First-principles data

* MoAl7 (P2/m): EAM (force field) shear modulus (Hill average) 23.37 GPa, Young's modulus (Hill average) 62.91 GPa, Poisson's ratio (Hill average) 0.346, longitudinal speed of sound in a polycrystal 5.297 km/s, transverse speed of sound in a polycrystal 2.571 km/s, elastic Debye temperature 336.4 K
* Mg2Al3InSe8 (R-3m): HSE06 volume 23.0 Å³/atom
* CaMg<sub>2</sub>P<sub>2</sub> (P-3m1): MACE-MPA-0 (machine-learned potential) bulk modulus 64 GPa
* Lu<sub>2</sub>H<sub>2</sub>ClI<sub>3</sub> (P3m1): PET-OMat-S+D3(BJ) (machine-learned potential) lowest optical phonon at the zone centre (negative if imaginary) 15.60 cm⁻¹
* K<sub>2</sub>Cs<sub>2</sub>SSe (P4mm): MS2 median energy of the optical transitions 5.670 eV
* CuNiO<sub>2</sub> (C2/m), -1% isotropic strain within the (001) plane: PET-OMat-S (machine-learned potential) (remark: without LO-TO splitting) highest zone-center phonon frequency 539 cm-1
* Pd2NiSn4 (R-3m): rMS-RPBEl density of states within about 0.2 eV of the Fermi level 0.365 states/eV per atom
* CeSnO4 (P4/mmm): rVV10+U+SOC volume 12.9 Å³/atom
* Cd3S2Se (Immm): CHGNet 0.3.0 (machine-learned potential) lowest optical phonon at the zone centre (negative if imaginary) -101.6 cm⁻¹
* NbFeSb (F-43m), -3% biaxial strain in the (001) plane: PET-MAD-S 1.6 (machine-learned potential) mean lattice thermal conductivity at 300 K 31.42 W/(m K), lattice thermal conductivity across the c axis at 300 K 32.29 W/(m K), lattice thermal conductivity along the c axis at 300 K 29.66 W/(m K), mean lattice thermal conductivity at 300 K with a single isotope of each element 31.75 W/(m K); vs measured: unstrained NbFeSb (F-43m): thermal conductivity 14 W/(m K) (polycrystal, 295 K, laser flash), thermal conductivity 17 W/(m K) (polycrystal, 295 K)
* CuAg<sub>2</sub>Al<sub>3</sub>S<sub>6</sub> (C2): HSE06 computed band gap 2.61 eV
* MgCd<sub>3</sub>SeTe<sub>3</sub> (P3m1): HSE06 computed band gap 1.41 eV
* MgPo (F-43m): DD-RSH-CAM computed smallest direct gap 2.072 eV
* Cu<sub>2</sub>SiS<sub>3</sub> (Imm2), -0.75% isotropic strain within the (010) plane: DD-PBE0 computed smallest direct gap 1.179 eV; vs measured: unstrained Cu2SiS3 (Cc): band gap 2.56 eV (powder)
* TiVAs (P4/nmm): SCAN density of states within about 0.2 eV of the Fermi level 0.553 states/eV per atom
* ilmenite-type MnGeO<sub>3</sub>: DD-RSH-CAM net magnetic moment 0.00 μB/atom
* trigonal BaSi<sub>2</sub> (P-3m1), +1.5% isotropic strain within the (0001) plane: r2SCAN+D3(BJ) computed band gap 0.00 eV; vs measured: unstrained BaSi2 (Pnma): band gap 1.3 eV
* SnPS3 (R-3), -3% uniaxial strain along [11-20]: evGW0@PBEsol (remark: doubtful: the cells may differ in a second way, such as a distortion that only some of them made, so their differences needn't come from the stated change) computed smallest direct gap 2.425 eV
* Pt3Cu2 (R-3m), at 16 GPa: HSEsol (remark: doubtful: the average over energy may be far from the value at the Fermi level itself, and can even change the other way) density of states within about 0.2 eV of the Fermi level 0.463 states/eV per atom
* HfTi<sub>3</sub>Si<sub>2</sub>C<sub>6</sub> (P3m1), +1.5% isotropic strain within the (0001) plane: DD-PBE0 computed smallest direct gap 1.371 eV
* InSn (P4/mmm), uniaxially strained by +1% along [100]: SevenNet-0 (machine-learned potential) lowest optical phonon at the zone centre (negative if imaginary) 20.00 cm⁻¹
* Rb<sub>2</sub>AuAgTe<sub>2</sub> (C2/m), in the unit cell of Rb<sub>2</sub>AuAgSe<sub>2</sub>: PBE0 computed smallest direct gap 2.789 eV
* MgCd<sub>4</sub>Te<sub>5</sub> (R3m): HSE06 computed smallest direct gap 1.718 eV
* Zn<sub>5</sub>S<sub>2</sub>Se<sub>3</sub> (R-3m): SevenNet-0 (machine-learned potential) lowest optical phonon at the zone centre (negative if imaginary) -70.16 cm⁻¹